With DFT (PBE), we obtain for Ba2ZrHfO6 (P4/mmm) (started as P4mm) a volume per atom of 15.0 Å^3/atom.
Calculations on trigonal TiWN (No. 156) (+1.5% uniaxial strain along [0001]) with PET-OMAD-S (machine-learned potential) yield a volume per atom of 12.0 Å^3/atom.
With r2SCAN meta-GGA, we obtain for monoclinic Rb2Ni2V4O13 (No. 12) a total magnetic moment per atom of 0.19 μ_B/atom.
With PET-MAD-S 1.6 (machine-learned potential), we obtain for rhombohedral MgSnBi2 (No. 160) a bulk elastic modulus of 29 GPa.
With DFT (PBEsol), we obtain for trigonal PdNi6Cu2Sn3 (No. 164) a formation energy from the elements of -0.20 eV per atom.
With PW91, we obtain for monoclinic ordered Sn0.25Ge0.125Si0.625 (No. 8) (+2% uniaxial strain along [100]) a ΔE vs. the undeformed cell of 3.028 meV atom⁻¹ and a σ_uniaxial (tensile > 0) of 1.967 GPa.
With r2SCAN meta-GGA, we obtain for moganite (silicon(IV) oxide) (-1% uniaxial strain along [001]) a computed minimum vertical band gap of 6.785 eV. In the lab, unstrained SiO2 (P42/mnm) shows an optical gap of 8.75 eV (single crystal, 290 K, optical absorption threshold).
With r2SCAN meta-GGA, we obtain for tetragonal HfTaC2 (No. 123) an elastic tensor component C13 of 133.1 GPa, an elastic tensor component C33 of 616.2 GPa and an elastic tensor component C44 of 201.2 GPa.
With PBE+D3(BJ), we obtain for 6H-germanium carbide (No. 186) (started as P63mc) a calculated density of 5.881 g/cc, an average nearest-neighbor distance ⟨d_NN⟩ of 1.979 Å, a unit cell dimension a of 3.230 Å, a c-axis lattice parameter of 15.87 Å and a closest interatomic contact involving germanium of 1.978 Å.
Calculations on tetragonal LiLaRu2O6 (No. 123) (at 5 GPa) with DFT (PBE) yield a volume per atom of 11.8 Å^3/atom.
With DFT (PBEsol), we obtain for hexagonal HfNi2Sb (No. 194) a unit cell dimension a of 4.168 Å, a c-axis lattice parameter of 8.127 Å, a calculated density of 11.34 g/cc and an average nearest-neighbor distance ⟨d_NN⟩ of 2.561 Å.
Calculations on scandium orthoaluminate perovskite with DFT (PBEsol) yield a unit cell dimension a of 5.226 Å, a cell length b of 7.210 Å, a c-axis lattice parameter of 4.925 Å, a calculated density of 4.293 g/cc, an average nearest-neighbor distance ⟨d_NN⟩ of 1.926 Å and a shortest center-to-vertex distance in the O coordination polyhedron of 1.885 Å. In the lab, ScAlO3 (Pnma) shows a = 5.232, b = 7.205, c = 4.937 Å (283 K, diffraction, on the paper's own axes) and a density of 4.28 g/cm³ (perovskite).